Simulation summary

A15 Zr3Au (space group Pm-3n) / DFT-PBEsol / calculated energy band gap 0.00 eV; vs experiment: band gap 0 eV (a metal, no gap)
rock-salt germanium(II) telluride / r2SCAN+rVV10 / average volume per atom 26.2 Å³ per atom; vs experiment: volume 27.27 Å³/atom (diffraction)
RbCuTiN2 (space group P-4m2), +3% strain applied along the [100] axis / DFT-HSE06 / calculated energy band gap 1.56 eV
Ag3CdNiSe4 (space group P-43m), nonmagnetic calculation / DFT-PBEsol (remark: doubtful: it includes the strain energy of another functional's geometry) / energy with respect to the ferromagnetically initialized state -15.42 meV per Ni atom